- Ge3Si11 (Imm2, #44), at 6 GPa: GFN1-xTB (tight binding) (remark: doubtful: the gap is so narrow that the bands may be inverted) hole eff. mass (directional harmonic avg.) 0.278 m₀
- Ca2ZnN2 (I4/mmm, #139): HSE06 hybrid DFT calculated band gap 1.6 eV [lab value: band gap = 1.6 eV (crystalline Ca2ZnN2, powder)]
- BSb, sheet: GGA-PBEsol average in-plane Young's modulus of the sheet 88.94 N/m
- alpha-Al2O3, at 10 GPa: rigid-ion Morse (force field) average volume per atom 8 Å³/atom [lab value: Al2O3 (R-3c) at ambient pressure: volume = 8.50 Å³/atom (diffraction)]